## Sr2MgH6 (P-3m1), (10-10) surface, 18.7 Å film
PBE0@PBE results
ionization potential (IP): 3.85 eV

## CrTiZrN3 (Imm2)
GGA-PBEsol results
remark: doubtful: it includes the strain energy of another functional's geometry
E_form: -1.66 eV per atom

## TaWS4 (Cm), sheet, 1 layer
LDA results
ionization potential (IP): 5.99 eV

## CuBiTeSe (Pmc21), (010) surface, 8.7 Å film
PBE+D3 results
ionization potential (IP): 4.64 eV

## TaMoS3Te (P3m1, trigonal), neutral Ta monovacancy (V_Ta), 24 atoms per supercell
PBE+D3(BJ) results
density of states within about 0.4 eV of the Fermi energy: 0.384 states/eV per atom

## GeSiO4 (I-4, tetragonal), B-for-Si substitution (B_Si), on 1 of 5 sublattice sites
LDA results
theoretical largest Eg near the Fermi energy: 4.071 eV
theoretical HOMO-LUMO energy gap ΔEHL: 0.000 eV

## HfCoNiSi2 (I-4m2, tetragonal), neutral Ni antisite on the Co site (Ni_Co), 25 atoms per supercell
GGA-PBE results
average nearest-neighbor outward relaxation at the defect site: 0.013 Å
maximum atomic displacement in the host lattice: 0.014 Å

## Zr3CN2 (I4/mmm, tetragonal)
GGA-PBEsol results
unit-cell parameter a: 3.241 Å
unit-cell edge length c: 13.83 Å
mass density: 7.172 g cm⁻³
average distance from each atom to its closest neighbor: 2.283 Å
minimum atomic pair distance r_min: 2.275 Å

## Ge3Si(11-20) surface (P3m1, trigonal), hydrogen-terminated film, 12.0 Å thick
HSE results
ionization potential (IP): 4.82 eV

## CaPb3 (Pm-3m, cubic)
GGA-PBEsol results
remark: doubtful
density of states within about 0.4 eV of the Fermi energy: 0.452 states/eV per atom

## LiFeP (P4/nmm, tetragonal), Cu-for-Fe substitution (Cu_Fe), on 1 of 8 sublattice sites
MACE-MPA-0 (machine-learned potential) results
energy of substitution: 1.10 eV

## KRb3Ni2O4 (Amm2)
SevenNet-0+D3(BJ) (machine-learned potential) results
Hill-averaged shear modulus GH: 12.20 GPa
modulus of elasticity (Hill average): 31.88 GPa
highest Gamma-point phonon wavenumber of the calculated cell: 825.4 cm⁻¹
mixing energy relative to Rb2NiO2 and K2NiO2 in the I4/mmm structure: 4.741 meV per atom
νH: 0.307
polycrystalline longitudinal sound velocity: 3.472 km s⁻¹

## CsCl, film, in (110) orientation,, about 8 Å thick, with thallium in place of the outermost cesium
LDA results
ionization potential (IP): 6.32 eV

## gamma-P3N5
SevenNet-0 (machine-learned potential) results
atomic volume: 9.5 A^3/atom
lab value: volume = 9.25 Å³/atom (diffraction)

## Cd3Zn2S3Se2 (R3m), (11-20) surface, 4.0 Å film
r²SCAN results
average distance from each atom to its closest neighbor: 2.374 Å
separation of the film's two opposite outermost atomic planes: 2.793 Å
minimum atomic pair distance r_min: 2.246 Å

## In4GaAlAs2P4 (Cm, monoclinic)
GGA-PBE results
E_form: -0.29 eV per atom

## Ag2F(11-20) surface (P-3m1, trigonal), 7.2 Å thick layer
r²SCAN results
electron work function: 4.15 eV

## Al2NP(11-20) surface (R-3m, rhombohedral), 7.8 Å thick layer
GGA-PBEsol results
surface energy: 0.93 J/m²

## SrCd2P2, film, in (0001) orientation,, thickness: approx. 15 Å, indexing: ordered cell, substitution: Pb for outermost Cd
GGA-PBE results
electron affinity: 3.10 eV

## In2SSe2 (Cm, monoclinic)
PBE+D3(BJ) results
mean interlayer distance: 9.305 Å

## Ti2Te2P (R-3m, rhombohedral), freestanding sheet, 2 layers thick
optB88-vdW results
electron work function: 5.09 eV

## HfZr (P-6m2, hexagonal), neutral Hf monovacancy (V_Hf), 36 atoms per supercell
GGA-PBE results
density of states within about 0.4 eV of the Fermi energy: 0.972 states/eV per atom

## CdZnO2 (P3m1), neutral O vacancy (next to 3 Cd and 1 Zn), 36-atom cell, from the pure elements
SevenNet-0 (machine-learned potential) results
E_form: 2.47 eV

## Al4BAs5 (Cm, monoclinic), neutral Al monovacancy (V_Al) (site 4 of 4), 30-atom host supercell, chemical potentials taken from the elemental phases
MACE-MPA-0 (machine-learned potential) results
E_form: 3.10 eV

## Fe3Ge, film, in (111) orientation,, about 8 Å thick, with nickel in place of the outermost iron
GGA-PBEsol results
average distance from each atom to its closest neighbor: 2.482 Å
height difference Δz between the highest and lowest atoms: 6.401 Å
substituent–host nearest-neighbor distance in the film: 2.470 Å

## Mg3ZnS4 (Pm-3m, cubic), neutral Zn monovacancy (V_Zn), 32 atoms per supercell
GGA-PBEsol results
average nearest-neighbor outward relaxation at the defect site: 0.174 Å
maximum atomic displacement in the host lattice: 0.174 Å

## SrAgNiAs2 (I-4m2)
GGA-PBEsol results
elastic stiffness coefficient c33: 106.6 GPa
elastic stiffness coefficient c44: 32.67 GPa

## Bi2Sb2Se3Te3 (Cm, monoclinic), Pb-for-Bi substitution (Pb_Bi) (next to 6 Se), on 1 of 6 sublattice sites
PBE+D3(BJ) results
unit-cell parameter a: 7.245 Å
lattice parameter b: 4.212 Å
unit-cell edge length c: 19.58 Å
average distance from the dopant site to its 6 nearest neighbors: 3.037 Å
per-atom volume change ΔV/V0: -0.504 %

## SnGe(001) surface (Pmma, orthorhombic), hydrogen-terminated film, 12.5 Å thick
r²SCAN results
electron affinity: 4.69 eV

## NbW2MoSe8 (P-6m2, hexagonal)
r2SCAN+D3(BJ) results
E_form: -0.73 eV per atom

## SeS (P4/mmm, tetragonal)
GGA-PBE results
atomic volume: 20.0 A^3/atom

## ScNbSe6, freestanding sheet
MS2 results
density of states within about 0.4 eV of the Fermi energy: 0.267 states/eV per atom